crystal & symmetry & system & method & remark & result & measured \\
\hline
Ge$_2$S$_3$Te & P3m1 & - & r2SCAN-L & doubtful: it includes the strain energy of another functional's geometry & formation energy from the elements -0.1 eV per atom & - \\
PbH$_2$CdO$_2$Cl$_2$ & P3m1 & - & WC & - & conduction-band effective mass 0.31 m_0 & - \\
HfTi$_3$Si$_2$C$_6$ & P3m1 & (0001) in-plane biaxial strain of +1.5%, no out-of-plane cell relaxation & r2SCAN-L & - & strain energy 6.788 meV atom⁻¹; avg. in-plane stress (+ = tension) 5.801 GPa & - \\
BaSr$_3$Zn$_2$ & P4mm & - & v2-sregTM & - & DOS near E$_F$ (about ±0.2 eV) 0.883 states/eV per atom & - \\
In$_2$Al$_3$N$_5$ & R3m & - & evGW@r2SCAN & - & calculated smallest direct gap 2.353 eV & - \\
Mn$_4$AlIn$_3$ & I4/mmm & - & MACE-MPA-0 (machine-learned potential) & - & compression modulus 84 GPa & - \\
Ba$_2$MgH$_6$ & P$\bar{3}$m1 & - & RPA@r2SCAN & - & formation energy from the elements -0.6 eV per atom & - \\
Al2B3N5 & I-4m2 & at 2 GPa & LDA & - & mean atomic volume 7 Å3/atom & - \\
elemental chlorine (Cl) & P2$_1$/c & at 4.5 GPa & HSE06+D3 & - & mean atomic volume 23 Å3/atom & Cl (Cmce) at ambient pressure: volume = 28.35 Å³/atom (100 K, diffraction) \\
In$_2$SSe$_2$ & Cc & - & LDA & - & mean atomic volume 27 Å3/atom & - \\
GaAl$_4$P$_2$As$_3$ & I$\bar{4}$m2 & -1.5% strain applied along the [110] axis & GFN1-xTB (tight binding) & - & mean atomic volume 22 Å3/atom & - \\
LuAlWO$_6$ & P312 & - & r²SCAN & - & lowest zone-center optical phonon frequency (negative if imaginary) 121.9 cm⁻¹; isotropic average of the lattice thermal conductivity tensor at 300 K 7.269 W/m-K; c-axis lattice thermal conductivity at 300 K 7.128 W/m-K; isotopically pure lattice thermal conductivity κ$_{pure}$ at 300 K, averaged over x, y and z 7.284 W/m-K & - \\
Na$_2$Ag$_3$Br$_5$ & C2/m & - & evGW0@r2SCAN & - & calculated electronic band gap 3.3 eV & - \\
CsLaS2O8 & P-3m1 & - & RS-DDH & - & calculated smallest direct gap 9.078 eV & - \\
Cs$_4$TlCl$_5$ & I4 & - & SevenNet-l3i5+D3(BJ) (machine-learned potential) & - & c$_{44}$ 2.08 GPa; ν (Hill average) 0.304; isotropic aggregate V$_P$ 2.211 km/s; polycrystalline transverse sound velocity 1.173 km/s; θ$_D$ from elastic constants 114.0 K & - \\
Ta$_3$Al$_2$Si$_4$ & C2 & - & PET-MAD-S 1.6 (machine-learned potential) & - & lowest zone-center optical phonon frequency (negative if imaginary) 89.67 cm⁻¹ & - \\